DFT results

AlCuI4 (I-4, no. 82) was studied in N12, where its C33 equals 12.65 GPa, its C44 equals 6.11 GPa, its VRH Poisson's ratio equals 0.080, its aggregate compressional wave velocity VP equals 1.513 km/s, its transverse acoustic velocity vT in polycrystalline form equals 1.022 km/s and its θD^el equals 96.50 K. Within PBEsol, BiScLu2O6 (R3, no. 146) is found to have a C33 of 176.0 GPa, a C44 of 64.39 GPa, a VRH Poisson's ratio of 0.324, an aggregate compressional wave velocity VP of 5.209 km/s, a transverse acoustic velocity vT in polycrystalline form of 2.659 km/s and a θD^el of 371.5 K. SnGeSc2S5 (R3m) was studied in r²SCAN+rVV10, where its C33 equals 22.24 GPa, its C44 equals 8.65 GPa and its VRH Poisson's ratio equals 0.253. Zn2Hg2MgSe5 (I-4m2, no. 119) was studied in PBEsol, where its C33 equals 71.73 GPa, its C44 equals 26.00 GPa, its VRH Poisson's ratio equals 0.349, its aggregate compressional wave velocity VP equals 3.603 km/s, its transverse acoustic velocity vT in polycrystalline form equals 1.735 km/s and its θD^el equals 197.1 K. Within PBEsol, BSi2P (I-42d) is found to have a C33 of 219.1 GPa, a C44 of 115.9 GPa, a VRH Poisson's ratio of 0.191, a HV (empirical estimate) of 14.53 GPa, an aggregate compressional wave velocity VP of 9.673 km/s and a transverse acoustic velocity vT in polycrystalline form of 5.979 km/s. MoWTaC3 (R3, no. 146) was studied in PBEsol, where its C33 equals 875.1 GPa, its C44 equals 225.9 GPa, its direction-averaged Drude plasma frequency equals 4.606 eV, its bare in-plane plasma frequency ωp,ab equals 4.701 eV, its ħω_p,c equals 4.409 eV and its direction-averaged ρλ equals 10.80 10⁻¹⁶ Ω m². Within rVV10, ZrW3Se7Te (P3m1) is found to have a C33 of 55.77 GPa, a C44 of 10.62 GPa and a VRH Poisson's ratio of 0.275. Zn4Mg2SeS4Te (P3, no. 143) was studied in HSE06, where its C33 equals 102.6 GPa, its C44 equals 22.01 GPa, its ω_max(Γ) of the simulation cell equals 338.6 1/cm, its Mg2Zn4S5Te–Mg2Zn4Se5Te mixing energy (P3 endmembers as reference) equals 0.223 meV atom⁻¹, its VRH Poisson's ratio equals 0.318 and its aggregate compressional wave velocity VP equals 4.933 km/s. PtRh2Ti3 (P4/mmm, no. 123) was studied in PBEsol, where its C33 equals 299.5 GPa, its C44 equals 67.66 GPa, its direction-averaged Drude plasma frequency equals 5.023 eV, its bare in-plane plasma frequency ωp,ab equals 4.877 eV, its ħω_p,c equals 5.304 eV and its direction-averaged ρλ equals 7.280 10⁻¹⁶ Ω m². AlLiSe2 (P-4m2, no. 115) was studied in PBEsol, where its C33 equals 56.28 GPa, its C44 equals 16.35 GPa, its VRH Poisson's ratio equals 0.324, its aggregate compressional wave velocity VP equals 4.286 km/s, its transverse acoustic velocity vT in polycrystalline form equals 2.186 km/s and its θD^el equals 257.9 K. Within PBEsol, Cu2VZrGe4 (P4mm, no. 99) is found to have a C33 of 208.3 GPa, a C44 of 96.68 GPa, a VRH Poisson's ratio of 0.244, an aggregate compressional wave velocity VP of 5.678 km/s, a transverse acoustic velocity vT in polycrystalline form of 3.305 km/s and a θD^el of 443.6 K. RhIrBaC2 (I-4m2, no. 119) was studied in HSE06, where its C33 equals 187.8 GPa, its C44 equals 19.15 GPa, its VRH Poisson's ratio equals 0.312, its aggregate compressional wave velocity VP equals 4.704 km/s, its transverse acoustic velocity vT in polycrystalline form equals 2.458 km/s and its θD^el equals 325.3 K. Within r2SCAN, α-quartz SiO2 (at 4.5 GPa) is found to have a C33 of 152.4 GPa, a C44 of 62.25 GPa, a VRH Poisson's ratio of 0.203, an aggregate compressional wave velocity VP of 6.504 km/s, a transverse acoustic velocity vT in polycrystalline form of 3.969 km/s and a θD^el of 577.4 K. Measurements on SiO2 (P3121) at ambient pressure find a transverse speed of sound of 4.09 km/s (295 K, Voigt-Reuss-Hill average of measured elastic constants). Measurements on SiO2 (P3221) at ambient pressure find a Debye temperature of 563 K (from elastic constants, acoustic-resonance spectroscopy). Measurements on SiO2 (quartz, P3121) at ambient pressure find a C33 of 107.2 GPa (single crystal, 293 K), a C44 of 57.8 GPa (single crystal), a Poisson's ratio of 0.077 and a longitudinal speed of sound of 5.74 km/s (single crystal, natural). Within PBEsol, Al3BN2P2 (P-4m2, no. 115) is found to have a C33 of 211.2 GPa, a C44 of 121.6 GPa, a VRH Poisson's ratio of 0.246, a HV (empirical estimate) of 14.01 GPa, an aggregate compressional wave velocity VP of 9.689 km/s and a transverse acoustic velocity vT in polycrystalline form of 5.621 km/s. Within BEEF-vdW, MoTa2 (P-3m1, no. 164) is found to have a C33 of 280.0 GPa, a C44 of 60.62 GPa, a VRH Poisson's ratio of 0.382, an aggregate compressional wave velocity VP of 4.444 km/s, a transverse acoustic velocity vT in polycrystalline form of 1.942 km/s and a θD^el of 252.0 K. Within PBEsol, Ga2Cu2ZrLa (P-6m2, no. 187) is found to have a C33 of 122.3 GPa, a C44 of 41.60 GPa, a direction-averaged Drude plasma frequency of 2.892 eV, a bare in-plane plasma frequency ωp,ab of 3.135 eV, a direction-averaged ρλ of 16.78 10⁻¹⁶ Ω m² and a (ρλ)_ab of 17.70 10⁻¹⁶ Ω m². PbSn8Si (I-4, no. 82) was studied in LDA, where its C33 equals 75.31 GPa, its C44 equals 35.79 GPa, its VRH Poisson's ratio equals 0.249, its aggregate compressional wave velocity VP equals 3.720 km/s, its transverse acoustic velocity vT in polycrystalline form equals 2.152 km/s and its θD^el equals 224.6 K. Within rVV10, ScFClI (R3m, no. 160) is found to have a C33 of 36.94 GPa, a C44 of 7.78 GPa and a VRH Poisson's ratio of 0.331. Within PBEsol, GaAg2BSe4 (I-4, no. 82) is found to have a C33 of 81.17 GPa, a C44 of 11.67 GPa, a VRH Poisson's ratio of 0.394, an aggregate compressional wave velocity VP of 3.932 km/s, a transverse acoustic velocity vT in polycrystalline form of 1.647 km/s and a θD^el of 199.7 K. Sn2NiOsNb2 (I-42d, no. 122) was studied in PBEsol, where its C33 equals 269.2 GPa, its C44 equals 73.07 GPa, its VRH Poisson's ratio equals 0.310, its aggregate compressional wave velocity VP equals 5.188 km/s, its transverse acoustic velocity vT in polycrystalline form equals 2.723 km/s and its θD^el equals 342.2 K. PtB (P-3m1, no. 164) was studied in r2SCAN, where its C33 equals 437.2 GPa, its C44 equals 73.59 GPa, its VRH Poisson's ratio equals 0.343, its aggregate compressional wave velocity VP equals 4.605 km/s, its transverse acoustic velocity vT in polycrystalline form equals 2.252 km/s and its θD^el equals 332.3 K. AlKC2O6 (R-3, no. 148) was studied in PBEsol, where its C33 equals 58.75 GPa, its C44 equals 21.34 GPa, its VRH Poisson's ratio equals 0.257, its aggregate compressional wave velocity VP equals 6.531 km/s, its transverse acoustic velocity vT in polycrystalline form equals 3.735 km/s and its θD^el equals 548.9 K. Within PBEsol, CoNiCuGa2 (P3m1) is found to have a C33 of 303.3 GPa, a C44 of 43.08 GPa, a VRH Poisson's ratio of 0.340, an aggregate compressional wave velocity VP of 5.268 km/s, a transverse acoustic velocity vT in polycrystalline form of 2.593 km/s and a θD^el of 369.2 K. CdCaO2 (P3121, no. 152) was studied in HSE06, where its C33 equals 130.4 GPa, its C44 equals 19.60 GPa, its VRH Poisson's ratio equals 0.377, its aggregate compressional wave velocity VP equals 5.188 km/s, its transverse acoustic velocity vT in polycrystalline form equals 2.304 km/s and its θD^el equals 305.7 K. Within PBEsol, Ga4InCuTe8 (P-42m, no. 111) is found to have a C33 of 49.22 GPa, a C44 of 22.57 GPa, a VRH Poisson's ratio of 0.270, an aggregate compressional wave velocity VP of 3.210 km/s, a transverse acoustic velocity vT in polycrystalline form of 1.802 km/s and a θD^el of 192.0 K. Cs2VOF5 (I4mm) was studied in PBEsol, where its C33 equals 24.02 GPa, its C44 equals 6.34 GPa, its VRH Poisson's ratio equals 0.333, its aggregate compressional wave velocity VP equals 2.498 km/s, its transverse acoustic velocity vT in polycrystalline form equals 1.249 km/s and its θD^el equals 154.1 K. Pd5YGe (P4/mmm, no. 123) was studied in PBEsol, where its C33 equals 236.7 GPa, its C44 equals 63.30 GPa, its VRH Poisson's ratio equals 0.326, its aggregate compressional wave velocity VP equals 4.867 km/s, its transverse acoustic velocity vT in polycrystalline form equals 2.474 km/s and its θD^el equals 324.9 K. Within HSE06+D3(BJ), InGeTe3 (R-3, no. 148) is found to have a C33 of 43.14 GPa, a C44 of 13.04 GPa and a VRH Poisson's ratio of 0.259. Ba2Mg3Al (R-3m) was studied in PBEsol, where its C33 equals 48.81 GPa, its C44 equals 16.95 GPa, its direction-averaged Drude plasma frequency equals 3.311 eV, its bare in-plane plasma frequency ωp,ab equals 3.141 eV, its ħω_p,c equals 3.627 eV and its direction-averaged ρλ equals 18.84 10⁻¹⁶ Ω m². Within PBEsol, Sc2HfCdC (P4/mmm) is found to have a C33 of 279.1 GPa, a C44 of 84.79 GPa, a direction-averaged Drude plasma frequency of 1.780 eV, a bare in-plane plasma frequency ωp,ab of 1.661 eV, a ħω_p,c of 1.995 eV and a direction-averaged ρλ of 32.86 10⁻¹⁶ Ω m². Al2GaY (P4/mmm, no. 123) was studied in PBEsol, where its C33 equals 135.6 GPa, its C44 equals 56.60 GPa, its direction-averaged Drude plasma frequency equals 6.189 eV, its bare in-plane plasma frequency ωp,ab equals 6.140 eV, its ħω_p,c equals 6.287 eV and its direction-averaged ρλ equals 11.76 10⁻¹⁶ Ω m². NiMgP (P4/nmm, no. 129) was studied in PBEsol, where its C33 equals 200.5 GPa, its C44 equals 62.52 GPa, its VRH Poisson's ratio equals 0.281, its aggregate compressional wave velocity VP equals 6.512 km/s, its transverse acoustic velocity vT in polycrystalline form equals 3.594 km/s and its θD^el equals 496.1 K.